First-principles data

Task: estimate the PBEsol+D3(BJ) result for triclinic C16H20S2 [P-1] (at 4 GPa).
Answer: calculated band gap 2.20 eV

Q: What does HSE06 give for monoclinic Ag2HfSe3 [C2/m] (at 3 GPa)?
A: The calculated band gap is 1.38 eV.

Q: What does r2SCAN give for tetragonal Ge4SSeTe2 [I-42m]?
A: The calculated band gap is 0.00 eV.

Task: estimate the DD-PBE0 result for monoclinic CuH3NBr [P2_1].
Answer: calculated band gap 3.59 eV

Task: estimate the M08-HX result for trigonal Mg3Cd3S4Se2 [P3m1] (-1.5% biaxial strain in the (0001) plane).
Answer: calculated band gap 4.48 eV

Q: What does DD-PBE0 give for C10H6O6 [C2/c] (at 3 GPa)?
A: The calculated band gap is 4.05 eV.

Q: What does AM05 give for tetragonal ZnCd3S4 [I-42m]?
A: The calculated band gap is 1.16 eV.

Q: What does LDA give for tetragonal SiSeS [P-4m2] (on the lattice of GeSeS)?
A: The calculated band gap is 0.25 eV.

Q: What does r2SCAN+D3(BJ) give for rhombohedral In3Te4 [R-3m] (+1.6% uniaxial strain along [1-100], other dimensions held)?
A: The calculated band gap is 0.00 eV.

Task: estimate the r2SCAN result for Cr8Ru [I4/mmm] (+3% biaxial strain in the (001) plane).
Answer: calculated band gap 0.00 eV

Q: What does sX-LDA give for AuCuBi2O2Se2 [P-4m2]?
A: The calculated band gap is 0.96 eV.

Task: estimate the HISS result for rhombohedral Zr2GaB [R-3m].
Answer: calculated band gap 0.00 eV

Task: estimate the PBEsol result for cesium sodium scandium chloride double perovskite [Fm-3m] (+2% biaxial strain in the (001) plane, other dimensions held).
Answer: calculated band gap 3.94 eV

Task: estimate the r2SCAN0 result for rhombohedral Cs3MoO3H3 [R3] (+2% uniaxial strain along [1-100]) (remark: doubtful: the cells may differ in a second way, such as a distortion that only some of them made, so their differences needn't come from the stated change).
Answer: calculated band gap 5.06 eV

Task: estimate the HSE06+D3(BJ) result for rhombohedral CaSbS3 [R-3].
Answer: calculated band gap 2.53 eV

Task: estimate the HSE06 result for orthorhombic Cu2HgGeTe4 [Aem2].
Answer: calculated band gap 0.00 eV

Q: What does AM05 give for monoclinic Sr4BiSbBr2 [P2_1/m]?
A: The calculated band gap is 0.99 eV.

Q: What does r2SCAN give for Pb3Te2Br2 [C2/m] (+1.5% biaxial strain in the (001) plane)?
A: The calculated band gap is 1.41 eV.

Task: estimate the optB88-vdW result for Ni4CuSe8 [F-43m].
Answer: calculated band gap 0.00 eV

Task: estimate the PBEsol result for Ta3WC4 [Pm-3m].
Answer: calculated band gap 0.00 eV

Q: What does TM give for hexagonal ReO3 (rhenium trioxide) [P6/mmm]?
A: The calculated band gap is 0.00 eV.
As measured, ReO3 (Pm-3m) has a band gap of 0 eV (metallic, no gap).

Q: What does LDA give for tetragonal Sr2PtAuGa12 [I4/mmm]?
A: The calculated band gap is 0.00 eV.

Q: What does LDA give for hexagonal PbHfO3 (lead hafnate) [P6_3/mmc]?
A: The calculated band gap is 2.88 eV.
As measured, PbHfO3 (perovskite, Pbam) has a band gap of 3.4 eV (optical measurement).

Task: estimate the HISS result for trigonal NdAlSi2 [P-3m1].
Answer: calculated band gap 0.00 eV